Pt2MgSrSi2 [P-3m1, #164]
functional: GGA-PBEsol
volume: 18.9 Å³ per atom

GaMg2AsN4 [Pmn2_1, #31]
functional: r²SCAN
volume: 11.8 Å³ per atom

Sn2InCu6Rh3 [C2/m, #12]
functional: HISS
volume: 14.3 Å³ per atom

GaCa2Si3 [Pmm2, #25]
functional: GGA-PBEsol
volume: 20.2 Å³ per atom

La2GaFeO6 [R-3]
functional: GGA-PBEsol
remark: not the ground state
volume: 11.8 Å³ per atom

chalcopyrite silver gallium telluride
functional: LDA
volume: 29.0 Å³ per atom
experiment: volume 29.51 Å³/atom (diffraction)

Nb2Mo [P4/mmm]
functional: BEEF-vdW
volume: 17.3 Å³ per atom

Cs3FBr2 [P-3m1, #164]
functional: r²SCAN
volume: 40.2 Å³ per atom

VNbTa10 [C2/m, #12]
functional: PET-OMat-S (machine-learned potential)
volume: 17.9 Å³ per atom

ZnSnTe2 [R3m, #160]
functional: rev-vdW-DF2
volume: 33.1 Å³ per atom

InPt6Ge [I-42m, #121]
functional: GGA-PBEsol
volume: 15.5 Å³ per atom

MgCd2ZnS4 [R3m]
functional: r2SCAN+D4
volume: 22.9 Å³ per atom